Calculated properties

Sr₂Ca₂BiSbO [I4mm, no. 107]; r²SCAN+rVV10 and r²SCAN; ν of the strongest IR band: 288 1/cm; integrated molar absorption coefficient of the strongest IR band: 1745 km/mol; total integrated IR intensity: 3321 km/mol; maximum polar LO phonon wavenumber: 338 1/cm
GeO₂ [C2, no. 5]; DFT-r2SCAN (remark: without LO-TO splitting); highest optical phonon frequency at Γ: 972 1/cm [experimental value: GeO2 (rutile-type, P42/mnm): highest zone-centre phonon = 873 cm⁻¹ (300 K, micro-Raman spectroscopy)]
BaLaAuO₃ [Cmcm, no. 63], p-type transport; r²SCAN + spin-orbit coupling; Seebeck coefficient (1e+18 cm⁻³ doping, 900 K): 800 uV/K; Seebeck coefficient (1e+19 cm⁻³ doping, 900 K): 602 uV/K; Seebeck coefficient (1e+20 cm⁻³ doping, 900 K): 404 uV/K; Seebeck coefficient (1e+21 cm⁻³ doping, 900 K): 206 uV/K
ZnMnTi(PO₄)₃ [Cc, no. 9]; r²SCAN+U; average self-force constant of Zn: 95 N/m; average self-force constant of Mn: 353 N/m; average self-force constant of Ti: 404 N/m; average self-force constant of P: 979 N/m; average self-force constant of O: 348 N/m